Computed values

crystal; symmetry; theory; remark; maximum zone-center phonon frequency (no LO-TO splitting) [1/cm]; observed
Ho1 Nb1 O6 Sr2; P21/c; r²SCAN; without LO-TO splitting; 788; -
scheelite-type lutetium orthovanadate; -; r²SCAN; without LO-TO splitting; 843; highest zone-centre phonon = 830 cm⁻¹ (Raman)
Ni2 P2 S3 Se3; P1; r²SCAN+rVV10; without LO-TO splitting; 551; -
P2 Se6 Sm1 Tl1; P21; r²SCAN+rVV10; without LO-TO splitting; 503; -
B2 Ba1 Mn1 O6; R-3; r²SCAN+U; without LO-TO splitting; 1229; -
Ca3 Mn1 O8 Sr4; R-3m; r²SCAN+U; without LO-TO splitting; 469; -
mercurous tungstate; C2/c; r²SCAN; without LO-TO splitting; 909; -
BaZnO2; Cmcm; r²SCAN; without LO-TO splitting; 644; -
Ag5 Co1 F8; I-4; r²SCAN+U; "has imaginary modes; without LO-TO splitting"; 391; -
B2 Ca1 O6 Sc1; R-3; r²SCAN; without LO-TO splitting; 1219; -
Bi2 O13 P4; C2/c; r²SCAN; without LO-TO splitting; 1262; -
Cs2 F6 Tc1; P-3m1; r²SCAN; without LO-TO splitting; 588; -
trimanganese tetraoxide; I41/a; r²SCAN+U; without LO-TO splitting; 615; Mn3O4 (tetragonal spinel, I41/amd): highest zone-centre phonon = 660 cm⁻¹ (single crystal, 300 K, Raman scattering)
AgCuCdSiTe4; I-4; r²SCAN+rVV10; without LO-TO splitting; 350; -
beta-tin monoselenide; Cmcm; r²SCAN+rVV10; "has imaginary modes; without LO-TO splitting"; 171; -
Cr1 Ga1 O6 Sn1; P42nm; r²SCAN+U; without LO-TO splitting; 774; -
Ba3 Ni1 O9 Sn2; P-3m1; r²SCAN+U; without LO-TO splitting; 730; -
MoS2; P-6m2; r²SCAN+rVV10; without LO-TO splitting; 471; MoS2 (P63/mmc): highest zone-centre phonon = 470 cm⁻¹ (300 K, infrared reflectivity)
Mg2NiO4; Imma; r²SCAN+U; without LO-TO splitting; 709; -
high-temperature hexagonal barium aluminate; -; r²SCAN; without LO-TO splitting; 970; -
Cs1 O8 P2 Sb1; P-3; r²SCAN; without LO-TO splitting; 1279; -
Pt2TeSe3; C2/m; r²SCAN+rVV10; without LO-TO splitting; 221; -
Rh1 Ti2; I4/mmm; r²SCAN; without LO-TO splitting; 349; -
Al2 O7 Rb2 Sb2; P-3m1; r²SCAN; without LO-TO splitting; 1009; -
CuP2O6; C2/c; r²SCAN; without LO-TO splitting; 1325; -
Co1 Dy1 In5; P4/mmm; r²SCAN; without LO-TO splitting; 198; -
calcium gallogermanate; C2; r²SCAN; without LO-TO splitting; 849; -
Ba1 Ca1 Si1; P4/nmm; r²SCAN; without LO-TO splitting; 231; -
Cr3 Rh1 S6; R-3; r²SCAN; without LO-TO splitting; 387; -
Bi1 O8 Ru1 Y2; Cmmm; r²SCAN; "has imaginary modes; without LO-TO splitting"; 745; -
Ca2 Mo1 O6 Zr1; P-1; r²SCAN+U; "has imaginary modes; without LO-TO splitting"; 794; -
PbSn3Te4; Cmmm; r²SCAN+rVV10; "has imaginary modes; without LO-TO splitting"; 119; -